Within DFT-PBEsol, AuInAs2 in P4/mmm, tetragonal is found to have a density of states N(E) averaged over approximately EF ± 0.2 eV of 0.463 states/eV per atom and a Fermi-surface average of vF of 8.942 10⁵ m/s.

θ-Al2Cu in I4/mcm was studied in DFT-PBEsol (remark: doubtful: the k-mesh, or the interpolation on it, may be too coarse), where its density of states N(E) averaged over approximately EF ± 0.2 eV equals 0.340 states/eV per atom.

SrCuP in P63/mmc, hexagonal was studied in DFT-PBE (remark: doubtful), where its density of states N(E) averaged over approximately EF ± 0.2 eV equals 0.087 states/eV per atom.

Zr2CrN in P63/mmc, hexagonal was studied in DFT-PBE, where its density of states N(E) averaged over approximately EF ± 0.2 eV equals 0.589 states/eV per atom, its spin polarisation in the vicinity of the Fermi level equals 1.45 % and its maximum atom-resolved spin moment equals 2.341 Bohr magnetons.

Ta in Im-3m (at 10 GPa) was studied in r²SCAN+rVV10, where its density of states N(E) averaged over approximately EF ± 0.2 eV equals 1.189 states/eV per atom, its Fermi-surface average of vF equals 6.577 10⁵ m/s, its orientationally averaged unscreened plasma frequency equals 9.378 eV and its ⟨ρλ⟩ (orientational average) equals 4.105 10⁻¹⁶ Ω m². Measurements on Ta (Im-3m) at ambient pressure find a plasma energy of 7.2 eV (295 K, Drude fit).

Within DFT (LDA), CoNiSi4 in P4/mmm (-2.4% uniaxial strain along [100]) is found to have a density of states N(E) averaged over approximately EF ± 0.2 eV of 0.177 states/eV per atom.

Ag2CuSn in P21/m, monoclinic (-2.4% biaxial strain in the (001) plane) was studied in DFT (LDA) (remark: doubtful: the k-mesh, or the interpolation on it, may be too coarse), where its density of states N(E) averaged over approximately EF ± 0.2 eV equals 0.261 states/eV per atom.

Within DFT-PBEsol, a sheet of CdSiSeTe2 (remark: doubtful) is found to have a density of states N(E) averaged over approximately EF ± 0.2 eV of 0.359 states/eV per atom.